compound	space group	system	theory	result	observed
YNaPb2S4	P2/m	on the lattice of YNaSn2S4	hybrid DFT (HSE06)	calculated lowest direct band-gap energy E_dir 1.901 eV	-
AlBN2	R3m	-	TASK	calculated lowest direct band-gap energy E_dir 5.233 eV	-
Ti2Si5C7	R3m	-	GFN1-xTB (tight binding)	calculated lowest direct band-gap energy E_dir 0.787 eV	-
Cd4OS3	Pmn21	+1.5% uniaxial strain along [100]	PBEsol+D3	calculated lowest direct band-gap energy E_dir 0.719 eV	-
Ag2GeS3	Cmc21	-2.4% uniaxial strain along [010]	hybrid DFT (HSE06)	calculated lowest direct band-gap energy E_dir 1.890 eV; E_strained − E_unstrained 2.037 meV/atom; uniaxial stress (+ tensile, − compressive) -1.150 GPa	unstrained Ag2GeS3 (Cmc21): smallest direct gap 2.13 eV (powder, UV-vis diffuse reflectance)
C8H6S2	P21/c	+1.2% shear strain between [001] and [010]	r²SCAN+D3(BJ)	calculated lowest direct band-gap energy E_dir 2.781 eV	-
InS	P63/mmc	at 2 GPa	GLLB-SC	calculated lowest direct band-gap energy E_dir 1.805 eV	InS (Pnnm) at ambient pressure: smallest direct gap 2.44 eV (single crystal, 300 K, optical measurements)
LaOBr	P4/nmm	on the lattice of YOBr	HSE06+D3	calculated lowest direct band-gap energy E_dir 5.021 eV; directional harmonic mean hole mass ⟨1/m_h*⟩⁻¹ 0.747 m0	unstrained LaOBr (P4/nmm): band gap 5.35 eV (powder, diffuse reflectance)